DFT results

Formula, Symmetry, Case, Functional, Remark, Computed E_gap [eV], experiment
L10 NbIr, -, -, vdW-DF-cx, -, 0.00, "NbIr (phase not stated): band gap 0 eV (a metal, no gap)"
Na3LaAc2Te6, C2/m, -, WC, -, 1.54, -
TiNb3, Fm-3m, -, HSE06, -, 0.00, -
cadmium germanium phosphide chalcopyrite, -, -, MS2, -, 1.35, band gap 1.8 eV (0 K)
Ca3W2N6, I4/mmm, "-3.6% (001) biaxial strain, out-of-plane dimension fixed", HSE06, -, 0.00, -
SnHgS2, P3m1, -, HSE06, doubtful: two programs disagree under PBEsol, 0.55, -
molybdenum monoarsenide, P4/nmm, lattice parameters set to MoSi values, HSE06, -, 0.00, -
RbNa2SbSeS3, Cm, -, HSE06, -, 3.16, -
beta-copper(I) tetraiodomercurate(II), -, "+3% [001] uniaxial strain, lateral dimensions fixed", LDA, -, 0.56, "Cu2HgI4 (I-42m): band gap 1.96 eV (film, optical measurement)"
ordered PbHg2Se1.5S1.5, P1, +1% (001) biaxial strain, evGW0@r2SCAN, -, 2.09, -
Rb2YBiS4, P2/m, 4 GPa, DSH, -, 3.27, -
MgCd5Te6, C222, +4.5% shear strain between [010] and [001], LDA, -, 0.57, -
YScGaN3, P3m1, -, ωB97X, -, 6.42, -
La3ZrO, Pm-3m, -, AM05, -, 0.00, -
ordered Ge0.1Sn0.9, R3m, +1.5% (0001) biaxial strain, SCAN, -, 0.00, -
half-Heusler MgAuSn, F-43m, -, LDA, -, 0.00, -
CuGaBr4, I-4, on the lattice of CuAlBr4, SCAN0, -, 4.31, -
Ti2TaW5, C2/m, +1.5% (001) biaxial strain, PBEsol, -, 0.00, -
SrSnO3, R-3c, -, DD-r2SCANH, -, 4.74, SrSnO3 (Pnma): band gap 4.16 eV
ZrPd2O6, P-31m, -1% uniaxial strain along [1-100], ωB97X, "doubtful: the k-points may have missed a band edge, or a crossing of bands", 7.71, -
wurtzite aluminum nitride, -, +2% [0001] uniaxial strain, GLLB-SC, -, 6.55, "unstrained AlN (wurtzite, P63mc): band gap 6.02 eV (298 K)"
TaPd2, Immm, -1.5% biaxial strain in the (100) plane, HSE06, -, 0.00, -
VPtNi, P-6m2, -, HISS, -, 0.00, -
Cu2Ga2SO3, Cm, lattice parameters set to Cu2In2SO3 values, r2SCAN, -, 0.58, -
Al4CO4, Cmc21, -, DD-RSH-CAM, -, 6.74, -
MgTiO3, Cmcm, on the lattice of MgSiO3, HSE06, -, 3.18, "unstrained MgTiO3 (geikielite, R-3): band gap 3.7 eV"
ZrPtS4, Cm, -, HISS, doubtful, 0.52, -
NbRu5, P-62m, -, HSE06, -, 0.00, -
SrPdO3, P6_322, -, r2SCAN, -, 1.99, -
β1-Cu3Al, -, -, MS-PBEl, -, 0.00, -
Mg4SO3, Amm2, -, HSE06, -, 2.90, -
Rb2PdCl2FBr, Amm2, -, r2SCAN, -, 1.71, -